Computed values

[DFT-r2SCAN] Cu₃FePdO₈ in R3̄m, No. 166: mean atomic volume = 11 Å^3/atom
[DFT-r2SCAN] Rb₃SbS₄ in I4̄3m, No. 217: mean atomic volume = 33 Å^3/atom; vs observed: Rb3SbS4 (Pnma): volume 32.73 Å³/atom (diffraction)
[DFT-r2SCAN] Li2CaC in P6/mmm: mean atomic volume = 17 Å^3/atom
[DFT-PBE] V₅Mo₃MnSn in Cm, No. 8: mean atomic volume = 14 Å^3/atom
[DFT-r2SCAN] UW3B6 in P-6m2: mean atomic volume = 10 Å^3/atom
[r2SCAN+rVV10] NiMnO₂(OH)₂ in C2/m, No. 12: mean atomic volume = 8 Å^3/atom
[r2SCAN+U] LiCoFe₄O₈ in R3m, No. 160: mean atomic volume = 10 Å^3/atom
[DFT-r2SCAN] LaPtZn₂ in Pnma, No. 62, nonmagnetic calculation: mean atomic volume = 20 Å^3/atom